Simulation summary

[rev-vdW-DF2+SOC] BaSrIrNiO6 (space group F-43m, No. 216): net magnetization = 0.44 μ_B/atom
[LDA] BaMoO4 (space group Cmcm, No. 63): atomic volume = 17.8 Å³ per atom [experiment: BaMoO4 (I41/a): volume = 16.67 Å³/atom (298 K, diffraction)]
[mBEEF] ScInS3 (space group P2_1/m, No. 11), +1.5% uniaxial strain along [010], other dimensions held: calculated band gap = 2.30 eV
[HSE06] Pd2AuCu3 (space group P4/mmm, No. 123): E_f = -0.20 eV/atom
[r2SCAN] Ag2CdSnS3Se (space group Cm, No. 8): E_f = -0.46 eV/atom
[PBEsol+DMFT] Mn5As (space group Cmmm, No. 65), on the lattice of Co5As: largest paramagnetic-state d-shell local moment at long times = 2.095 μB, maximum short-time (τ = 0) d-shell moment = 2.654 μB
[PBEsol] RuRh (space group Pmmn): calculated band gap = 0.00 eV
[SevenNet-l3i5 (machine-learned potential)] ZrRuAg2 (space group I4/mmm): G_VRH = 34.79 GPa, aggregate Young's modulus Y (VRH) = 95.91 GPa, elastic stiffness constant C11 = 181.9 GPa, elastic stiffness constant C12 = 162.2 GPa, elastic stiffness constant C13 = 88.99 GPa, elastic stiffness constant C33 = 166.2 GPa
[sX-LDA] CsRb2InBr3Cl (space group Pm, No. 6), +1.6% biaxial strain in the (001) plane, other dimensions held: calculated minimum direct energy gap = 3.732 eV
[MEAM (force field)] fluorite-type PtAl2 (space group Fm-3m, No. 225), -2.4% uniaxial strain along [001]: atomic volume = 17.7 Å³ per atom [experiment: unstrained PtAl2 (Fm-3m): volume = 17.20 Å³/atom (diffraction)]
[r2SCAN] LiCu2VSe3S (space group Cm, No. 8): atomic volume = 23.2 Å³ per atom
[r2SCAN] Nb2Ge (space group P-62m): density of states N(E) averaged over approximately EF ± 0.2 eV = 0.916 states/eV per atom
[vdW-DF-C09] Ba3Sr5Pb16 (space group Pm, No. 6): density of states N(E) averaged over approximately EF ± 0.4 eV = 0.456 states/eV per atom
[HSE06] Li3Y6Al2In (space group Immm, No. 71): E_f = -0.34 eV/atom
[r2SCAN] α-cristobalite GeO2 (space group P41212), -0.5% biaxial strain in the (100) plane: elastic strain energy = 0.123 meV atom⁻¹, mean in-plane stress σ∥ (positive = tensile) = -0.270 GPa
[HSE06+D3] Ga2PbBr6 (space group R3): cell length a = 6.994 Å, lattice parameter c = 22.75 Å, mass per unit volume = 4.269 g/cm^3, average nearest-neighbor distance ⟨dNN⟩ = 2.472 Å, minimum distance from Pb to its nearest neighbors = 3.081 Å, maximum first-shell Pb–neighbour separation r_max = 3.085 Å
[r2SCAN+rVV10] SrFeF6 (space group R-3, No. 148): net magnetization = 0.50 μ_B/atom
[PET-OMat-S (machine-learned potential)] NbNiCuIn (space group F-43m, No. 216): atomic volume = 15.2 Å³ per atom
[r2SCAN] Al2AsSb (space group P-4m2), -0.5% uniaxial strain along [110]: mean lateral strain ε_lat = 0.161 %
[OFR2] TiAg2 (space group P4/nmm, No. 129) (remark: doubtful): density of states N(E) averaged over approximately EF ± 0.2 eV = 0.472 states/eV per atom
[PET-MAD-S 1.6 (machine-learned potential)] In3B2As4Sb (space group R3m, No. 160): wavenumber of the lowest-lying optical phonon at the Brillouin zone centre (negative if imaginary) = 23.14 cm⁻¹
[HSE06+D3] Mg2AsPSe6 (space group R3, No. 146): calculated band gap = 2.61 eV
[PBEsol] Ba2BiNbO6 (space group C2/m, No. 12) (remark: without LO-TO splitting): ω_max(Γ) = 738 cm⁻¹
[LDA] GeSi2 (space group I41/amd), at 1.5 GPa: atomic volume = 20.2 Å³ per atom
[PBEsol] vacancy-ordered double perovskite Rb2SnCl6 (space group Fm-3m, No. 225): G_VRH = 7.03 GPa, aggregate Young's modulus Y (VRH) = 17.88 GPa, elastic stiffness constant C11 = 19.96 GPa, elastic stiffness constant C12 = 9.62 GPa, elastic stiffness constant C44 = 8.64 GPa
[MACE-MPA-0 (machine-learned potential)] β-MoB (space group Cmcm): wavenumber of the lowest-lying optical phonon at the Brillouin zone centre (negative if imaginary) = 172.5 cm⁻¹
[AM05] Mg4SeTe3 (space group R3m, No. 160), on the lattice of Mg4STe3: calculated band gap = 2.05 eV
[TASK] Y2LuGaO (space group P4/mmm, No. 123), at 15 GPa: density of states N(E) averaged over approximately EF ± 0.2 eV = 0.435 states/eV per atom
[HSE06] Ti2PtN (space group R-3m, No. 166), on the lattice of Ti2RhN: calculated band gap = 0.00 eV
[EAM (force field)] TiAl2 (space group Cmmm), -3% biaxial strain in the (100) plane: elastic strain energy = 18.89 meV atom⁻¹, mean in-plane stress σ∥ (positive = tensile) = -6.414 GPa
[evGW0@r2SCAN] AgCaAsS4 (space group I-4, No. 82): calculated band gap = 3.25 eV
[r2SCAN] BaRaPdO3 (space group C2/c): E_f = -2.11 eV/atom